First-principles data

Calculations on Ag8S (F-43m) with GFN1-xTB (tight binding) yield an energy relative to the Immm structure of 107.8 meV/atom. With PET-OMAD-S (machine-learned potential), we obtain for TiSiC2 (P3m1) (ordering with P3m1 symmetry, 38% of pairs unlike) a formation energy of -0.11 eV per atom. With DFT-LDA, we obtain for SbTaC2 (R3m) (constrained to the SbVC2 lattice) a computed band gap of 0.53 eV. Calculations on tetragonal Ruddlesden-Popper Sr3Hf2O7 (I4/mmm) with PW91 yield a hole mass (harmonic mean over directions) of 1.380 m_e. Calculations on KMgBi (P4/nmm) with RPBE yield a formation energy of -0.46 eV per atom. With PET-OMat-S (machine-learned potential), we obtain for Fe2Co2BC (Pm) (+1.5% uniaxial strain along [100]) a volume of 9.6 Å³ per atom. Calculations on GaInS2 (P-3m1) (biaxially strained by +1.5% in the (0001) plane) with PET-OMAD-S+D3(BJ) (machine-learned potential) yield a volume of 22.9 Å³ per atom. Calculations on CaCu5-type Ni5Y with RPBE yield a density of states within about 0.2 eV of the Fermi level of 0.992 states/eV per atom, a spin polarisation near the Fermi level of -39.08 % and a largest spin moment on one atom of 0.363 μB. With GGA-PBEsol, we obtain for NbZr2CN2 (Pm) a formation energy of -1.07 eV per atom. With rigid-ion Morse (force field), we obtain for tetragonal BaTiO3 (P4mm) (-1.2% uniaxial strain along [001]) (remark: doubtful) an energy relative to the unstrained cell of 0.775 meV/atom and a uniaxial stress, positive in tension of -1.647 GPa. Calculations on SnO2 (P63mc) (+4.5% biaxial strain in the (0001) plane) with CHGNet 0.3.0+D3(BJ) (machine-learned potential) yield an energy relative to the unstrained cell of 40.85 meV/atom and a mean in-plane stress, positive in tension of 10.70 GPa. Calculations on CuAl (P-6m2) with AM05 yield a volume of 13.2 Å³ per atom. Experimentally, CuAl (C2/m) has a volume of 14.03 Å³/atom (diffraction). Calculations on Tl4Mn3V3O12 (F222) with PBE+U yield a volume of 14.0 Å³ per atom. Calculations on V2Ti7Li2O19 (C2/m) with PBE+U yield a volume of 11.9 Å³ per atom. Calculations on Nb2WTaP4 (Amm2) with AM05 yield a computed band gap of 0.00 eV. Calculations on TiMo5 (P4/mmm) (+1% uniaxial strain along [100]) with GGA-PBE yield a lattice constant c of 9.494 Å, a density of 9.192 g/cm³, a mean distance to the nearest neighbour of 2.730 Å, a shortest distance from Mo to its first shell of neighbours of 2.717 Å, a longest distance from Mo to its first shell of neighbours of 2.764 Å and a mean transverse strain of -0.278 %. With r²SCAN, we obtain for InRbSiO4 (P63) (remark: doubtful: it includes the strain energy of another functional's geometry) a formation energy of -2.39 eV per atom. With SevenNet-0 (machine-learned potential), we obtain for Zn4HfSiO8 (I-4) a volume of 13.0 Å³ per atom. Calculations on CuBr2 (C2/m) (external pressure of 3 GPa) with rVV10 yield a bulk modulus of 44 GPa. With GGA-PBEsol, we obtain for Cd2SSe (Cc) a volume of 26.5 Å³ per atom. Calculations on rock salt BN with WC yield a Poisson's ratio (Hill average) of 0.154. In the lab, BN (cubic, F-43m) shows a Poisson's ratio of 0.15. Calculations on WTa2C3 (I4/mmm) with GGA-PBE yield a volume of 11.0 Å³ per atom. Calculations on TiHf2SiO8 (I-4m2) with GGA-PBEsol yield a formation energy of -3.31 eV per atom. Calculations on SnTiBa2O6 (P4/mmm) (+0.75% [100] uniaxial strain) with rigid-ion Morse (force field) yield an energy relative to the unstrained cell of 0.408 meV/atom and a uniaxial stress, positive in tension of 1.289 GPa.